Computed values

Calculations on hexagonal Ba3RhC3N3 in P63/m, hexagonal with ωB97X yield a calculated min. direct gap of 5.250 eV. Calculations on monoclinic Ba2Cd4Si3GeO14 in Pm, monoclinic (in the Ba2Zn4Si3GeO14 lattice) with HSE yield a calculated min. direct gap of 4.136 eV. Calculations on orthorhombic ordered Cd0.75Hg0.25Se in Pmm2, orthorhombic with GGA-PBEsol yield an average volume per atom of 28.3 Å³ per atom. Calculations on rhombohedral Cu5Ge in R32, rhombohedral with PBEsol+D3 yield a DOS within ~0.2 eV of EF of 0.281 states/eV per atom. With AM05, we obtain for orthorhombic BaSn3S4 in Cmmm, orthorhombic a bulk modulus B of 54 GPa. Calculations on tetragonal UNi2B2C in I4/mmm, tetragonal (ε_[110] = +0.75%, uniaxial) with PBEsol+SOC yield a DOS within ~0.4 eV of EF of 1.052 states/eV per atom, a maximum spin magnetic moment on a single atom of 0.635 μB and a max. abs. orbital moment on a single atom of 0.582 μB. Calculations on C20H10N2 in P-1 (at 4 GPa) with rVV10 (remark: doubtful: the cell isn't fully relaxed) yield an average volume per atom of 8.5 Å³ per atom. In experiments on C20H10N2 (P-1) at ambient pressure, the volume is 10.24 Å³/atom (100 K, diffraction). With HSE, we obtain for rhombohedral Cs2SrSe2O8 in R-3m, rhombohedral a calculated band-gap energy of 6.10 eV. Calculations on trigonal ZnPbSeTe in P3m1, trigonal with HSE (remark: doubtful: it includes the strain energy of another functional's geometry) yield a formation energy of -0.47 eV per atom. With HSE12, we obtain for monoclinic Lu6O3N2 in C2/m, monoclinic ((100)-plane biaxial strain: +1.5%) a DOS within ~0.4 eV of EF of 0.276 states/eV per atom. With r²SCAN, we obtain for orthorhombic-I ZrO2 in Pbca (+4.5% shear strain between [010] and [001]) a mean distance to the closest neighbouring atom of 2.079 Å, a shortest bond length from Zr to its first coordination sphere of 2.036 Å and a maximum first-shell bond length around zirconium of 2.261 Å. Calculations on Y2H2FBr3 in P3m1 with LDA yield an effective mass of electrons of 1.59 m_0. Calculations on Hf3Ti3Ni4Zn2 in I4mm (I4mm order with 44% unlike pairs) with PET-OMat-S (machine-learned potential) yield a configurational energy relative to the ordered I4/mmm structure containing 100% unlike pairs of 2.704 meV per atom. With r²SCAN, we obtain for rhombohedral MgHf2N in R3m, rhombohedral a crystallographic density Dx of 9.581 g/cm^3, a mean distance to the closest neighbouring atom of 2.464 Å, an a-axis length of 3.217 Å, a length of lattice vector c of 22.94 Å and a shortest distance between magnesium and a neighbouring atom of 3.182 Å. Calculations on monoclinic FeCo2Ni in P2/m, monoclinic with GGA-PBEsol yield a formation energy of 0.00 eV per atom. Calculations on trigonal Hf4SnS3Se7 in P3m1, trigonal with LAK yield an effective mass of electrons of 0.53 m_0.